DFT results

K3NdTb2S6 [C2/m] by r²SCAN+rVV10 (remark: 4f levels left out) => calculated band gap Eg 2.6 eV
Na2C6O4Br2·4H2O [P-1] by HSE => calculated band gap Eg 2.3 eV
Fe₅O₂F₈ [P2₁/c] by HSE => calculated band gap Eg 1.7 eV
Ti₃Cu₂Zn [P2/m] by r²SCAN => calculated band gap Eg 0.0 eV
TcC₃O₃Cl [I-43m] by HSE => calculated band gap Eg 4.2 eV
KIrBeH₆ [P312] by HSE => calculated band gap Eg 3.4 eV
AgCrS2 [R-3m] by HSE => calculated band gap Eg 2.0 eV
Pb₂Np₃S₈ [C2/m] by HSE => calculated band gap Eg 1.9 eV
Ba2InBi4 [I4/mmm] by r²SCAN+rVV10 => calculated band gap Eg 0.0 eV
α-Al2O3 [R-3c] by GW (G0W0@r²SCAN) => calculated band gap Eg 9.6 eV; vs observed: band gap 9.0 eV (sapphire, 300 K)
Al6(BO3)5F3 [P63/m] by HSE => calculated band gap Eg 8.2 eV
C10H12INO6S [P1] by HSE => calculated band gap Eg 4.8 eV
HgIn₂NpCl₆ [R3] by r²SCAN+rVV10 => calculated band gap Eg 1.2 eV
SrCaMgSbAs [Cmc2₁] by HSE => calculated band gap Eg 1.6 eV
K₂ThPuTe₄ [P2/m] by HSE => calculated band gap Eg 0.0 eV
Rb₂ThCl₈ [C2/m] by HSE => calculated band gap Eg 4.3 eV
C₁₅H₁₁ClO₂ [P2₁] by HSE => calculated band gap Eg 4.9 eV
SrGeN₂ [I-42d] by HSE => calculated band gap Eg 3.9 eV
Cm2SnS5 [Pbam] by HSE => calculated band gap Eg 0.8 eV
LiSrNb₂O₆F [I-4m2] by HSE => calculated band gap Eg 3.4 eV
LuRhO₃ perovskite by HSE => calculated band gap Eg 2.8 eV; vs observed: band gap 2.2 eV
CsTaSiSe₅ [P-1] by r²SCAN+rVV10 => calculated band gap Eg 0.7 eV
Lu2Si2O7 [C2/m] by GW (G0W0@r²SCAN) => calculated band gap Eg 7.6 eV; vs observed: optical gap 7.15 eV (10 K, exciton peak in synchrotron VUV luminescence excitation)
RbZnInCl₆ [P-31c] by r²SCAN+rVV10 => calculated band gap Eg 4.4 eV